crystal, symmetry, method, E_f [eV per atom], measured
Mo2GaC MAX phase, -, LDA, -0.19, -
Bi2O2(SO3), Aem2, r2SCAN+rVV10, -1.40, -
Cs8Hg7TiH8F48, Cm, r2SCAN, -1.89, -
Cr8O21, P-1, r2SCAN, -1.82, formation enthalpy = -4677.7 kJ/mol (298 K)
RbK2ScV2O8, P-3m1, r2SCAN+rVV10, -2.84, -
LuBi17In6O36, P1, r2SCANh, -1.44, -
α-V2O5, -, r2SCAN+rVV10, -2.49, "formation enthalpy = -1551 kJ/mol (powder, 298 K, standard enthalpy quoted from the CRC Handbook)"
InSn2Te3, P-3m1, r2SCAN+rVV10, -0.31, -
Ca2Au2Pb, P4/mbm, r2SCAN, -0.77, -
Na2AgSb, Cmcm, r2SCAN, -0.46, -
NiFeV4O12, P-1, r2SCAN, -2.26, -
Y3Rh7As4, C2/m, r2SCAN, -0.99, -
Ba6Zn2Ga, I4/mmm, r2SCAN+rVV10, -0.21, -
CaLaFeCrO6, Pc, r2SCAN, -2.73, -
stannite Ag2CdGeSe4, -, HSE06, -0.41, -
ThHf4N6, Cmcm, r2SCAN, -1.92, -
Ag4TeS5, Cm, r2SCAN+rVV10, 0.04, -
Zr3Te, I-4, r2SCAN, -0.58, -
Cr3N2, R-3c, r2SCAN, -0.46, -
Cu2ZnSiSeS3, Cm, r2SCAN, -0.63, -
CePt2Be2N, I4/mmm, PBEsol, -1.00, -
HgIn4As4Se, R3m, r2SCAN+rVV10, -0.34, -
CoRu6In, P4/mmm, r2SCAN, 0.23, -
Pb3O2Br2, Pnma, r2SCAN+rVV10, -1.26, "formation enthalpy = -738.06 kJ/mol, or -1.0928 eV/atom"
SrCa5O6, C2/m, LDA, -3.28, -
ordered Cd0.5Zn0.5Se, P-4m2, r2SCAN+rVV10, -0.76, -
HgZn2Te2Se, Cmc2_1, r2SCAN+rVV10, -0.46, -
PaN, Fm-3m, r2SCAN, -1.79, -
CeAgCd, P6_3/mmc, r2SCAN, -0.31, -
LiInW2O8, C2/c, r2SCAN, -2.29, -
SrMg8Cd7Te4Se12, P1, HSEsol, -1.05, -
YZrSb, I4/mmm, PBEsol, -0.90, -